| compound | space group | case | theory | remark | result | measured |
|---|---|---|---|---|---|---|
| PoBiBr | P3m1 | +3% uniaxial strain along [11-20] | optB88-vdW | - | effective mass of electrons 0.13 m₀ | - |
| CoFe3N4 | Pc, no. 7 | - | MACE-MPA-0 (machine-learned potential) | - | minimum optical phonon frequency ω_min at the Γ point (imaginary modes negative) 31.43 cm⁻¹ | - |
| Pd2CoSn4 | C2/m, no. 12 | - | optPBE-vdW | - | V/N 20.8 Å^3/atom | - |
| h-boron nitride | - | -1.5% equibiaxial strain in (0001) | GFN1-xTB (tight binding) | doubtful | orientationally averaged effective hole mass (harmonic average) 1.215 m₀ | - |
| Ag3AuO6 | P1, no. 1 | - | r2SCAN | - | effective mass of electrons 0.89 m₀ | - |
| alpha′-Ag3In | - | - | PET-OMAD-S (machine-learned potential) | - | V/N 17.8 Å^3/atom | volume = 17.79 Å³/atom (diffraction) |
| Nb2CoCu | I4/mmm, no. 139 | +3% uniaxial deformation along [110] | r2SCAN | - | DOS within ~0.2 eV of E_F 0.937 states/eV per atom; E_strained − E_unstrained 9.056 meV/atom; stress along the uniaxial loading direction (positive for tension) 6.054 GPa | - |
| Pb4ZnSe2Te3 | I4mm | - | PET-OMat-S (machine-learned potential) | without LO-TO splitting | highest phonon wavenumber at q = 0 (without LO–TO splitting) 159 cm⁻¹ | - |
| Co3Ni7 | Amm2 | - | rMS-RPBEl | doubtful: it includes the strain energy of another functional's geometry | enthalpy of formation -0.01 eV atom⁻¹ | - |
| CoNi4Ru2Al4 | P3m1, no. 156 | [11-20]–[1-100] shear strain: +1.5% | MACE-MPA-0 (machine-learned potential) | - | E_strained − E_unstrained 0.478 meV/atom; shear stress σ_s 0.784 GPa | - |
| RuCo4Al5 | P4/mmm | - | r²SCAN+rVV10 | - | DOS within ~0.2 eV of E_F 0.301 states/eV per atom | - |
| Hg2MgSTe2 | I-4m2, no. 119 | - | PET-MAD-S 1.6 (machine-learned potential) | - | arithmetic mean of the Voigt and Reuss shear moduli 9.69 GPa; Hill Young's modulus E_H 26.96 GPa; elastic stiffness c11 62.22 GPa; elastic stiffness c12 23.98 GPa; elastic stiffness c13 37.23 GPa; elastic stiffness c33 49.75 GPa | - |
| Fe5Zn | Cmmm, no. 65 | - | MACE-MPA-0 (machine-learned potential) | without LO-TO splitting | highest phonon wavenumber at q = 0 (without LO–TO splitting) 275 cm⁻¹ | - |
| Ti2Ta2Nb2C3 | C2/m, no. 12 | +1.5% uniaxial deformation along [100] | LDA | - | DOS within ~0.2 eV of E_F 0.668 states/eV per atom | - |
| Ge3S5Se | R3, no. 146 | - | r²SCAN+rVV10 | - | calculated minimum direct band gap 0.953 eV | - |
| ordered Ba1.5Sr1.25Ca0.25Mg | C2/m, no. 12 | -1% equibiaxial strain in (010) | PBEsol | doubtful | E_strained − E_unstrained 0.380 meV/atom | - |
| Ti2TaIr | P4_2/mmc, no. 131 | - | SCAN | - | DOS within ~0.2 eV of E_F 0.979 states/eV per atom | - |
| NbTa | Cmmm | - | MS2 | - | V/N 17.8 Å^3/atom | - |
| Mg2CdTe3 | I4/mmm, no. 139 | - | PBEsol | - | V/N 26.3 Å^3/atom | - |
| ordered Hf0.25Ti0.75O2 | Cm, no. 8 | +1% equibiaxial strain in (001) | r2SCAN | - | V/N 12.2 Å^3/atom | - |
| Ca2V3O8 | C2/m, no. 12 | - | HSE06 | - | calculated VBM–CBM gap 2.48 eV | - |
| Ti2Ag3 | I4/mmm, no. 139 | - | r2SCAN | - | enthalpy of formation 0.08 eV atom⁻¹ | - |
| TaIr2 | Cmcm | - | PET-OMat-S (machine-learned potential) | - | V/N 15.6 Å^3/atom | - |
| CoNi2Ge4 | R-3m, no. 166 | lattice fixed to that of PdNi2Ge4 | PBEsol | - | DOS within ~0.2 eV of E_F 0.456 states/eV per atom | - |
| LiNbCoAl | F-43m, no. 216 | - | PET-OMat-S (machine-learned potential) | - | V/N 13.3 Å^3/atom | - |
| V5In | Cmmm | - | PET-MAD-S 1.6 (machine-learned potential) | - | enthalpy of formation 0.02 eV atom⁻¹ | - |
| Zr4HfAlN6 | C2/m | +1% biaxial strain in the (001) plane | MVS | - | DOS within ~0.4 eV of E_F 0.251 states/eV per atom | - |
| Mo5Ge3 | I4/mcm, no. 140 | +1.5% axial strain along [001] at fixed cross-section | HISS | - | calculated VBM–CBM gap 0.00 eV | unstrained Mo5Ge3 (I4/mcm): band gap = 0 eV (metallic, no gap) |
| KTlRuF6 | F-43m | - | r2SCAN | - | V/N 16.5 Å^3/atom | - |
| Mo7Ni3 | C2/m, no. 12 | - | PBEsol | - | ⟨d⟩ from the Mo site to its 12 NNs 2.699 Å | - |
| Au2ScAsSe4 | I-4, no. 82 | - | PET-OMat-S (machine-learned potential) | - | minimum optical phonon frequency ω_min at the Γ point (imaginary modes negative) -29.64 cm⁻¹ | - |
| InBiS2 | R-3m, no. 166 | - | AM05 | - | V/N 25.3 Å^3/atom | - |